- ferroelectric LiTaO3 [R3c]: DFT-PBEsol (remark: doubtful) formation energy -2.79 eV/atom; vs experimental value: formation enthalpy -1416 kJ/mol (rhombohedral, powder, 298 K, oxide melt solution calorimetry with thermochemical cycle)
- bismuth nickelate [R3m]: rSCAN (remark: doubtful: it includes the strain energy of another functional's geometry) formation energy -1.16 eV/atom
- AlPbSb [P3̄m1]: hybrid DFT (HSE06) (remark: doubtful: it includes the strain energy of another functional's geometry) formation energy 0.07 eV/atom
- BCu₃S₄ [I4̄2m]: PET-OMat-S (machine-learned potential) formation energy -0.31 eV/atom